DFT results

Pt$_{3}$Se$_{4}$TeS (No. 8) was studied in rVV10, where its cell volume per atom equals 22.2 Å³/atom.
Experimentally, unstrained KCuO (I4/mmm) has a volume of 19.82 Å³/atom (diffraction). KCuO (I4/mmm) (+1.5% biaxial strain in the (001) plane) was studied in r2SCAN+D3(BJ), where its cell volume per atom equals 19.5 Å³/atom.
InB$_{4}$N$_{5}$ (No. 44) (pressurized to 1.5 GPa) was studied in PET-OMat-S (machine-learned potential), where its isotropic average of the lattice thermal conductivity tensor at room temperature equals 49.73 W/m-K and its isotropic average of the lattice thermal conductivity tensor at room temperature in the absence of isotopic disorder equals 52.71 W/m-K.
In$_{2}$YCsBr$_{6}$ (No. 146) was studied in r2SCAN, where its theoretical VBM–CBM gap equals 3.37 eV.